Calculations on Zn_{Si} in RhLaMgSi2 (No. 119) (on 1 of 10 sublattice sites) with MACE-MPA-0 (machine-learned potential) yield a substitution energy of 0.92 eV.
With PET-OMat-S (machine-learned potential), we obtain for Y3C (No. 71) a volume of 25.5 Å³/atom.
Calculations on the Mg2Ge (10-10) surface (No. 189) (thickness t = 6.2 Å) with rVV10 (remark: doubtful: it includes the strain energy of another functional's geometry) yield a surface energy of 0.89 J/m2.
In the lab, WTe2 (1T' monolayer, Pmn21) shows a band gap of 0.06 eV (monolayer, film, doped, ARPES). With HSE06, we obtain for a two-dimensional crystal of WTe2 (No. 187) (2 ML) a computed band gap of 1.45 eV.
With OFR2, we obtain for Ga substituting for W in W2B (I4/mcm) (1 in 16) a density of states within about 0.4 eV of the Fermi level of 0.485 states/eV per atom.
Calculations on CSi7 (No. 12) with PBEsol yield a volume of 18.5 Å³/atom.
With HSE06, we obtain for a (110) thin film of Pt4MoW (~8 Å thick) a work function of 4.96 eV.
Calculations on the GeSi3 (110) surface (No. 122) (d_slab = 3.9 Å, hydrogen termination) with r2SCAN yield an ionization potential of 5.20 eV.